Computed values

We ran DFT (r2SCAN) on CaYIr4 (space group F-43m) ((001) biaxial strain, ε = +1%) and found that its atomic volume is 18.0 Å³/atom. In the lab, SrTiO3 (Pm-3m) shows a volume of 11.85 Å³/atom (diffraction). When SrTiO3 (space group R-3) is calculated with MACE-MPA-0 (machine-learned potential), the atomic volume is 13.6 Å³/atom. In experiments on MgTiO3 (R-3), the volume is 10.26 Å³/atom (diffraction). We ran r²SCAN+D3(BJ) on MgTiO3 (space group Cmc21) and found that its atomic volume is 10.2 Å³/atom. As measured, unstrained SnTe (Fm-3m) has a volume of 31.11 Å³/atom (diffraction). We ran PET-MAD-S 1.6 (machine-learned potential) on rock-salt SnTe (uniaxial strain ∥ [110]: +1%) and found that its atomic volume is 32.7 Å³/atom. When Zn2Sc2Zr (space group I4/mmm) is calculated with AM05, the atomic volume is 19.2 Å³/atom. When CdVAlO4 (space group Imma) is calculated with hybrid DFT (HSE06), the atomic volume is 11.0 Å³/atom. When SrZnAsF (space group P4/nmm) is calculated with DFT (PBEsol), the atomic volume is 18.6 Å³/atom. Measurements on unstrained AgTlSe2 (P-31m) find a volume of 28.01 Å³/atom (diffraction). We ran AM05 on chalcopyrite AgTlSe2 ((100) biaxial strain, ε = -2.25%) and found that its atomic volume is 29.3 Å³/atom. When HgSb2S4 (space group C2/m) is calculated with r²SCAN+D3(BJ), the atomic volume is 24.9 Å³/atom. We ran HSEsol on Sr2CdSi (space group Amm2) and found that its atomic volume is 31.2 Å³/atom. Experimentally, BaO2 (I4/mmm) has a volume of 16.33 Å³/atom (diffraction). When tetragonal BaO2 (space group I4/mmm) is calculated with CHGNet 0.3.0 (machine-learned potential), the atomic volume is 17.4 Å³/atom. When KNaLi2Be4SbP3 (space group Cm) is calculated with DFT (r2SCAN), the atomic volume is 17.8 Å³/atom. When double perovskite Cs2AgInF6 (space group Fm-3m) is calculated with DFT (PBEsol), the atomic volume is 18.3 Å³/atom. We ran DFT (LDA) on ZrSiC2 (space group R3m) and found that its atomic volume is 12.8 Å³/atom. When Na2BaSnBr6 (space group R3) is calculated with DFT (PBEsol), the atomic volume is 33.6 Å³/atom. We ran DFT (LDA) on ZrPtZn2 (space group F-43m) and found that its atomic volume is 15.4 Å³/atom. When InAlTe3 (space group P21/m) is calculated with hybrid DFT (HSE06), the atomic volume is 38.0 Å³/atom. We ran DFT (PBEsol) on Fe5Ni (space group P4/mmm) (remark: not the ground state) and found that its atomic volume is 11.0 Å³/atom. When Ga3N2As (space group P3m1) ((10-10) biaxial strain, ε = +1%) is calculated with HSEsol, the atomic volume is 14.5 Å³/atom. We ran PET-OMAD-S+D3(BJ) (machine-learned potential) on ordered Al2Se1.5S1.5 (space group P1) and found that its atomic volume is 21.7 Å³/atom. We ran DFT (PBEsol) on RbScF2Br2 (space group P4/mmm) and found that its atomic volume is 24.7 Å³/atom. When InGaAlSb3 (space group Cc) is calculated with hybrid DFT (HSE06), the atomic volume is 31.0 Å³/atom. We ran DFT (r2SCAN) on CaCP2 (space group R-3m) and found that its atomic volume is 27.0 Å³/atom. When Hg2MgSeTe2 (space group Cm) is calculated with r²SCAN+rVV10, the atomic volume is 32.1 Å³/atom.